DFT results

[DFT (PBEsol)] zircon-type ScVO4 (space group I41/amd): volume = 11.6 Å³/atom [experimental value: volume 11.79 Å³/atom (296 K, diffraction)]
[DFT (PBEsol)] Mo5Ag(110) surface (space group C2/m, #12), slab thickness = 7.7 Å: WF = 4.07 eV
[DFT (LDA)] CsNa2H2F (space group Immm), neutral H vacancy, 30-atom cell: total spin moment per cell = 0.911 μ_B, largest on-site spin moment = 0.238 μ_B
[hybrid DFT (HSE06)] SrRuRhP2 (space group I-4m2, #119), Hf_Sr defect, site fraction 1/5 (remark: doubtful: it includes the strain energy of another functional's geometry): ΔE_sub = 3.01 eV